First-principles data

Q: What does PBE+D3 give for the (110) face of rocksalt lutetium monoselenide in Fm-3m, No. 225 (4.0 Å film)?
A: The surface energy γ is 1.11 J/m².

Q: What does PBE give for vanadium at the germanium position (site 1 of 3) in ordered Sn0.5Ge1.5SiN4 in Pm, No. 6 (1 in 6)?
A: The substitutional energy is -0.99 eV.

Q: What does WC give for the (100) face of BiSbSe3 in Pnma, No. 62 (17.4 Å film)?
A: The electron affinity χ is 4.30 eV.

Q: What does PBE give for the (11-20) face of BiSb3 in R3m, No. 160 (8.7 Å film)?
A: The electron affinity χ is 3.96 eV.

Q: What does PBE give for indium at the silicon position (site 5 of 5) in ordered Ge0.5Si2.5N4 in Pm, No. 6 (1 in 15) (remark: doubtful: the moment doesn't fit the electron count, so bands are partly filled on this k-mesh)?
A: The total spin moment per cell is 0.561 μ_B and the maximum local spin moment is 0.084 μ_B.

Task: estimate the PBE result for the (110) face of TiGeSi in F222, No. 22 (8.5 Å film).
Answer: mean nearest-neighbour (NN) spacing 2.547 Å, vertical distance between the film's topmost and bottommost nuclei 7.609 Å and min. internuclear distance 2.498 Å

Q: What does RPBE give for the (110) surface of zinc-blende AlAs in F-43m (4.1 Å film)?
A: The calculated lowest direct band-gap energy E_dir is 2.264 eV.
In experiments on bulk AlAs (F-43m), the smallest direct gap is 2.9 eV (300 K).

Q: What does PBE+D3(BJ) give for a sheet of SbNbN2Cl2 in R3m (1 layer)?
A: The formation energy is -0.61 eV atom⁻¹.

Task: estimate the HSE06@PBE result for the (11-20) face of wurtzite zinc telluride in P6_3mc, No. 186 (8.6 Å film).
Answer: calculated lowest direct band-gap energy E_dir 2.971 eV
Experiment gives ZnTe (P63mc) an optical gap of 3.13 eV (nanostructure, 1.5 nm, (11-20) face, UV-Vis absorption).

Task: estimate the PBEsol result for silicon at the aluminum position (site 3 of 4) in TiMoAl4 in Amm2, No. 38 (1 in 24).
Answer: substitutional energy -0.12 eV

Q: What does r2SCAN give for indium at the cadmium position (site 2 of 2) in CdZn2Se3 in P3m1, No. 156 (1 in 6) (remark: doubtful: the moment doesn't fit the electron count, so bands are partly filled on this k-mesh)?
A: The total spin moment per cell is 0.778 μ_B and the maximum local spin moment is 0.145 μ_B.

Task: estimate the HSE06@PBE result for a (100)-oriented film of sodium sulfhydrate (about 11 Å thick (on the ordered crystal's own axes), with Ag for the outermost Na).
Answer: calculated lowest direct band-gap energy E_dir 2.914 eV

Q: What does PBEsol give for the (11-20) face of silver indium ditelluride in R-3m, No. 166 (4.2 Å film)?
A: The surface energy γ is 0.26 J/m².

Task: estimate the PBEsol result for a neutral Si vacancy (next to 2 Ni, 4 Pt and 4 Si) in PtNiSi2 in P4mm (32-atom cell).
Answer: mean outward relaxation of the nearest neighbours around the defect -0.046 Å and largest displacement of a host atom 0.194 Å

Task: estimate the r²SCAN+rVV10 result for a neutral vacant tellurium site (next to 3 Sb) in GST-124 in R3m, No. 160 (28-atom cell, from the pure elements).
Answer: formation enthalpy 1.62 eV

Q: What does r2SCAN give for PtCu5 in P-3m1, No. 164 (remark: doubtful: it includes the strain energy of another functional's geometry)?
A: The formation energy is -0.03 eV atom⁻¹.